ordered W0.5Mo0.5O3 [P4/mmm, tetragonal], under 8 GPa pressure
functional: DFT (r2SCAN)
a: 3.762 Å
lattice constant c: 7.524 Å
density: 5.860 g cm⁻³
mean nearest-neighbor separation: 1.879 Å
minimum first-shell distance around Mo: 1.875 Å
longest center-to-vertex distance in the Mo coordination polyhedron: 1.881 Å

low quartz (SiO2), uniaxial strain ε = +1% along [0001]
functional: DFT-PBEsol
a: 4.953 Å
lattice constant c: 5.507 Å
density: 2.558 g cm⁻³
mean nearest-neighbor separation: 1.621 Å
minimum first-shell distance around O: 1.621 Å
longest center-to-vertex distance in the O coordination polyhedron: 1.625 Å
experiment: unstrained SiO2 (quartz, P3121): a = 4.9, c = 5.39 Å; unstrained SiO2 (β-quartz (low-temperature, trigonal), P3121): density 2.65 g/cm³ (298 K)

MnMo3P4 [P-6m2, hexagonal], under 7.5 GPa pressure
functional: DFT-PBEsol
a: 3.155 Å
lattice constant c: 12.12 Å
density: 7.418 g cm⁻³
mean nearest-neighbor separation: 2.345 Å
minimum first-shell distance around Mn: 2.232 Å
longest center-to-vertex distance in the Mn coordination polyhedron: 2.232 Å

NiPS3 [C2/m]
functional: rev-vdW-DF2
a: 5.784 Å
unit cell dimension b: 10.02 Å
lattice constant c: 6.528 Å
density: 3.410 g cm⁻³
mean nearest-neighbor separation: 2.124 Å
β (conventional cell): 107.0 °
experiment: a = 5.812 Å (on the paper's own axes)

Hf3CN2 [C2/m, monoclinic], (001) biaxial strain, ε = -2%
functional: DFT (r2SCAN)
a: 16.39 Å
unit cell dimension b: 3.155 Å
lattice constant c: 5.627 Å
density: 13.92 g cm⁻³
mean nearest-neighbor separation: 2.224 Å
minimum first-shell distance around Hf: 2.213 Å

V3Co2NiSi3 [P3m1], +0.8% uniaxial strain along [1-100]
functional: DFT-PBE
a: 3.847 Å
lattice constant c: 9.620 Å
density: 5.599 g cm⁻³
mean nearest-neighbor separation: 2.337 Å
minimum first-shell distance around Ni: 2.339 Å
longest center-to-vertex distance in the Ni coordination polyhedron: 2.574 Å

ordered W0.5Mo0.5N [C2/m, monoclinic], uniaxial strain ε = +1.6% along [010]
functional: DFT-PBEsol
a: 12.36 Å
unit cell dimension b: 2.875 Å
lattice constant c: 7.491 Å
density: 12.82 g cm⁻³
mean nearest-neighbor separation: 2.161 Å
minimum first-shell distance around W: 2.155 Å

CdHgZn3S5 [R3m, rhombohedral], (0001) biaxial strain, ε = -1.6%
functional: DFT (r2SCAN)
a: 3.869 Å
lattice constant c: 49.62 Å
density: 5.183 g cm⁻³
mean nearest-neighbor separation: 2.377 Å
minimum first-shell distance around Cd: 2.490 Å
longest center-to-vertex distance in the Cd coordination polyhedron: 2.506 Å

Cu6MnV2F18 [P-3m1, trigonal]
functional: PBE+U
a: 9.404 Å
lattice constant c: 4.592 Å

Sn5Ge6Si3 [R3m, rhombohedral]
functional: DFT-PBEsol
a: 4.201 Å
lattice constant c: 71.97 Å
density: 5.043 g cm⁻³
mean nearest-neighbor separation: 2.513 Å
minimum first-shell distance around Sn: 2.579 Å
longest center-to-vertex distance in the Sn coordination polyhedron: 2.826 Å

ordered Sn0.5Ge0.25Si0.25 [P3m1, trigonal]
functional: DFT-PBE
a: 4.325 Å
lattice constant c: 7.115 Å
density: 4.871 g cm⁻³
mean nearest-neighbor separation: 2.646 Å
minimum first-shell distance around Ge: 2.664 Å
longest center-to-vertex distance in the Ge coordination polyhedron: 2.689 Å

InGa2N3 [P63mc, hexagonal]
functional: DFT (r2SCAN)
a: 3.297 Å
lattice constant c: 16.23 Å
density: 6.439 g cm⁻³
mean nearest-neighbor separation: 1.971 Å

SbNiO2F2 [C2/c]
functional: PBE+U
a: 11.60 Å
unit cell dimension b: 5.014 Å
lattice constant c: 5.614 Å
β (conventional cell): 96.10 °

HfZr2Nb2C2N3 [Imm2, orthorhombic], uniaxial strain ε = +0.8% along [100]
functional: DFT-PBEsol
a: 3.218 Å
unit cell dimension b: 4.501 Å
lattice constant c: 15.92 Å
density: 8.829 g cm⁻³
mean nearest-neighbor separation: 2.229 Å
minimum first-shell distance around C: 2.185 Å

TaAlN [P4/nmm, tetragonal]
functional: DFT-PBE
a: 2.949 Å
lattice constant c: 9.217 Å
density: 9.197 g cm⁻³
mean nearest-neighbor separation: 2.321 Å

BaSrCd4Si4 [Cm], +1% biaxial strain in the (001) plane
functional: DFT-PBEsol
a: 12.30 Å
unit cell dimension b: 4.582 Å
lattice constant c: 8.884 Å
density: 5.691 g cm⁻³
mean nearest-neighbor separation: 2.746 Å
minimum first-shell distance around Si: 2.465 Å